Calculated properties

[PBEsol] ⅓ CH3 + ⅓ Cl + ⅓ SiH3 on Si(111) at −1% strain (remark: counted from the hydrogen-terminated face): surface stress increment = -0.358 N/m
[r²SCAN+rVV10] Tl4V2O7 (space group P-3m1): cell volume per atom = 17.7 Å³ per atom; vs measured: volume 18.17 Å³/atom (293 K, diffraction)
[r2SCAN] CuF4Ni (space group Cmmm): largest atom-resolved magnetic moment = 1.68 Bohr magnetons, spontaneous magnetization = 0.00 T, magnetic energy difference ΔE = E_other − EFM (lowest-energy other order) = -27 meV per magnetic atom
[PBE] Ba2Ir (space group P42/mnm): ρ = 6.29 g cm⁻³, energy above the convex hull of competing phases = -26 meV per atom, cohesive energy Ec = 3.79 eV/atom, DOS(EF) = 0.68 per eV per atom
[RPBE] IrSbSm(101) surface (space group Pnma): RPBE ΔE_ads(*H) = -0.48 eV
[VASP (PBE)] AlInP2 grown cation-first on GaInAs2 that is strained by +0% (remark: positive if it keeps its carrier in the second material): valence-band offset ΔEv = 0.416 eV, conduction band offset (CBO) = 1.05 eV
[r2SCAN] Mg2Zr (space group I4/mmm): ρ = 3.47 g cm⁻³, energy above the convex hull of competing phases = 15 meV per atom, DOS(EF) = 0.34 per eV per atom
[VASP (PBEsol with hybrid band edges)] zinc-doped GaAs with a dopant concentration of 10^18.5 cm⁻³, annealed at 450 °C after growth at 750 °C, an anion share of 0.5 and a hydrogen partial pressure of 10^−1 bar: log10 hole carrier concentration (cm-3) = 18.50, log10 of the compensating charge concentration in cm⁻³ = 14.41, supersaturation (μ − μ_sat) = -0.539 eV
[PBEsol] GaIn3Sb4 (ε = −2%): formation energy with respect to the binary compounds = 10.3 meV per atom
[HSE06 defect energies in mass action] 4H-SiC grown at T = 1500 °C with anion share 1 and doped with Al to 10^17 cm^-3: log10 hole carrier concentration (cm-3) = 16.39, supersaturation (μ − μ_sat) = -1.46 eV
[r2SCAN] I2O8RbV (space group P-1): net magnetic moment μ = 0.00 μB/atom
[NEVPT2] Ba3In(BO3)3 (space group R-3): E(⁴T_2) of Cr³⁺ = 2.00 eV, Cr(III) ⁴T1(F) vertical excitation energy = 3.00 eV
[r²SCAN+D4] 1T-hafnium disulfide (space group P-3m1): sliding energy barrier = 1.65 meV Å⁻², interlayer sliding barrier (at the harder gap if there are two) = 1.65 meV Å⁻²
[VASP (mBJ)] 10-µm-thick 3C-AlGaN2 drift layer with a doping concentration of 1 × 10¹⁶ cm⁻³: breakdown voltage = 2900 V, maximum electric field at breakdown = 3.93 MV/cm, log10 tunnel current at BV = -10.3 A/cm², field at which the electron ionization coefficient α equals 10⁴ cm⁻¹ = 4.13 MV/cm
[r2SCAN] Ba2H5KPd (space group I4/mcm): calculated Eg = 1.47 eV
[HSE06] Ag2Cl6Te (space group P-31m): calculated min. direct gap = 2.49 eV